C7H5Br2NO2 (space group P-1) by rVV10 -> calculated band gap 2.6 eV
Pb5In7 (space group Pmm2), +2.25% biaxial strain parallel to (001) by HSE06 -> calculated band gap 0.0 eV
Ru3Ca2O8 (space group C2/m) by HSEsol (remark: doubtful: the cell isn't fully relaxed) -> calculated band gap 0.6 eV
CuCdGe2As4 (space group I-4), -1.2% biaxial strain in the (001) plane by HSE06 -> calculated band gap 0.0 eV
Co6ZrSi4 (space group P-6m2) by HSE06 -> calculated band gap 0.0 eV
Pb2Y (space group Cmcm) by HSE06 -> calculated band gap 0.0 eV
FeBi2TiO6 (space group R-3) by r²SCAN -> calculated band gap 0.5 eV
NbS2 (space group P63/mmc) by mBEEF -> calculated band gap 0.0 eV; vs experimental value: NbS2 (2H, P63/mmc): band gap = 0 eV (a metal, no gap)
Nb4ScZrHf2 (space group Cm) by PBEsol -> calculated band gap 0.0 eV
Ni3Te4 (space group C2/m), fixed Sn3Te4 cell by vdW-DF2 -> calculated band gap 0.0 eV
CdGeCl6 (space group R-3), fixed CdSnCl6 cell by DD-r2SCANH -> calculated band gap 3.5 eV
CuAgS6 (space group C2/m) by BEEF-vdW -> calculated band gap 0.0 eV
HgSb2SeSCl2 (space group Cm) by DD-RSH-CAM (remark: doubtful: the step to a band edge, which was taken from another method's bands, may not hold here) -> calculated band gap 1.8 eV
BiZn2Na2As (space group P-4m2) by HSE06 -> calculated band gap 0.0 eV
NiCsBr3 (space group P63/mmc) by PBEsol -> calculated band gap 0.6 eV
PdTa (space group P4/nmm), -1% uniaxial deformation along [100] by HSE06 -> calculated band gap 0.0 eV
Sn8Rh4LaCa3 (space group Cm) by HSE06 -> calculated band gap 0.0 eV
NbLuO4 (space group I41/amd) by HSE06 -> calculated band gap 5.6 eV
Pd4W3V5 (space group I4mm), ordering with I4mm symmetry, 50% of pairs unlike by PBEsol -> calculated band gap 0.0 eV
W3Si2 (space group P4/mbm), -2% biaxial strain in the (001) plane by HSE06 -> calculated band gap 0.0 eV
C20H19NO4 (space group P-1), -3.6% biaxial strain in (010), no Poisson relaxation by optB86b-vdW -> calculated band gap 1.9 eV
AgScCs2Cl6 (space group Fm-3m) by BEEF-vdW -> calculated band gap 3.4 eV
Hg2Mg2S3Se (space group Cmm2) by PBEsol -> calculated band gap 0.9 eV
SnSe2 (space group P63/mmc) by HSE06 -> calculated band gap 0.0 eV; vs experimental value: SnSe2 (P-3m1): band gap = 1.2 eV (300 K, optical absorption)